## Na₃Ag₂AuF₆ (space group C2/m), (001)-plane biaxial strain: -1.6%
MS-PBEl results
V/N: 15.8 Å³ per atom

## Tl2H2I3Br (space group Fmm2)
rVV10 results
V/N: 32.1 Å³ per atom

## silver thioarsenate (space group I4̄2m)
SevenNet-0 (machine-learned potential) results
V/N: 23.4 Å³ per atom
measured: Ag3AsS4 (Pmn21): volume = 22.33 Å³/atom (diffraction)

## InGa₅ScP₇ (space group R3m)
GGA-PBEsol results
V/N: 21.6 Å³ per atom

## Ga₂Al₅As₂Sb₅ (space group R3m), +2.4% [0001] uniaxial strain
LDA results
V/N: 27.1 Å³ per atom

## lithium hydrogen selenide (space group Cc), -0.8% [001] uniaxial strain
optB88-vdW results
V/N: 18.1 Å³ per atom

## Ti₃Pt (space group Pm3̄n), under 4.5 GPa
rVV10 results
V/N: 15.8 Å³ per atom
measured: Ti3Pt (Pm-3n) at ambient pressure: volume = 15.91 Å³/atom (diffraction)

## Al₄AsSb₃ (space group I4̄2m)
MACE-MPA-0 (machine-learned potential) results
V/N: 28.1 Å³ per atom